Simulation summary

PBEsol gives hcp Ru (P6₃/mmc) a N(E) within ~0.4 eV of E_F of 0.788 states/eV per atom.
PBE predicts that a C dopant on a N site (CN) (site 2 of 2) in β-Si₃N₄ (P6₃/m) (12.5% C-doped) has a lattice parameter a of 7.694 angstrom, a lattice parameter c of 2.965 angstrom, an average of the 3 shortest interatomic distances from the doping site of 1.808 angstrom and a relative change in volume per atom of 2.655 %.
In the lab, TaS2 (P63/mmc) shows a formation enthalpy of -354 kJ/mol (powder, Kubaschewski's thermochemical tables). PBE+D3(BJ) predicts that 2H-TaS₂ has a heat of formation of -1.16 eV atom⁻¹.
LDA gives the (101) surface of gamma-TiAl (P4/mmm) (11.5 Å film) (remark: doubtful: it includes the strain energy of another functional's geometry) an E_surf of 1.97 J/m^2.
r2SCAN predicts that the (110) surface of GdS (Fm-3m) (3.9 Å film) (remark: not the ground state) has a maximum local spin moment of 7.195 Bohr magnetons.
GLLB-SC predicts that a CaC₂-II(0 1 0) slab (8.2-Å-thick slab) has a calculated minimum direct energy gap of 4.485 eV.
PET-MAD-S 1.6 (machine-learned potential) predicts that TaHfC₂ (P-4m2) has a bulk modulus B of 188 GPa.
PBEsol gives a ScLiS₂(11-20) slab (P-6m2) (8.7-Å-thick slab) an E_surf of 0.42 J/m^2.